Rb₂SiH₆ [Fm3̄m]
functional: MACE-MPA-0 (machine-learned potential)
GH: 10.07 GPa
Young's modulus (Voigt–Reuss–Hill average): 26.74 GPa
stiffness matrix element C11: 39.52 GPa
stiffness matrix element C12: 19.10 GPa
stiffness matrix element C44: 9.98 GPa
maximum phonon frequency at Γ (simulation cell): 1753 cm-1

Sb₃Ga₂N₄As [R3m]
functional: r2SCAN+SOC
D(E) averaged from about 0.2 eV below to about 0.2 eV above EF: 0.237 states/eV per atom

Sc₂RuIn [P4/mmm], pressure: 6 GPa
functional: LDA+SOC
atomic volume: 17.4 Å³/atom
measured: Sc2RuIn (P4/mmm) at ambient pressure: volume = 19.23 Å³/atom (293 K, diffraction)

PdAgC4N4 [Cmcm]
functional: DFT-PBEsol
D(E) averaged from about 0.4 eV below to about 0.4 eV above EF: 0.287 states/eV per atom

Sr₄GeTeI₂ [P2/m]
functional: optB88-vdW
formation energy: -1.53 eV atom⁻¹

K₂YBiS₄ [P2/m], uniaxial strain ∥ [100]: +0.75%
functional: r2SCAN+D3(BJ)
strain energy per atom: 0.353 meV per atom
uniaxial tensile stress (negative in compression): 0.579 GPa

fluorite-type barium difluoride, starting from the C2/m structure
functional: RPA@r2SCAN
relative energy (fluorite-type polymorph taken as zero): 0.510 meV per atom

Cu₂Co₂PtNi [P4/mmm]
functional: DFT-PBEsol
net spin moment: 0.68 Bohr magnetons per atom

Cs₂PdF₃Cl [Amm2]
functional: PET-MAD-S 1.6+D3(BJ) (machine-learned potential)
remark: without LO-TO splitting
highest phonon wavenumber at q = 0 (without LO–TO splitting): 499 cm-1

Ba₂GaO₃Cl [P4/nmm]
functional: DFT-PBEsol
θD from elastic constants: 322.2 K

tristrontium dinitride [R3̄c]
functional: DFT-HSE06
computed lowest direct band-gap energy E_dir: 1.099 eV

TiZn₂Si [P4/mmm], biaxially strained by +1% in the (001) plane
functional: SOGGA
lowest optical-branch frequency at the BZ center (negative for an imaginary mode): 158.9 cm-1

BeGaAlTe₄ [I4̄]
functional: HISS+SOC
computed lowest direct band-gap energy E_dir: 2.364 eV

AgIrCu [P4/nmm]
functional: PET-OMat-S (machine-learned potential)
lowest optical-branch frequency at the BZ center (negative for an imaginary mode): 52.81 cm-1

TaNbCo₆ [P4/mmm]
functional: DFT (LDA)
formation energy: -0.31 eV atom⁻¹

AgInC₄N₄ [P4̄3m]
functional: DFT-HSE06
computed band gap: 5.74 eV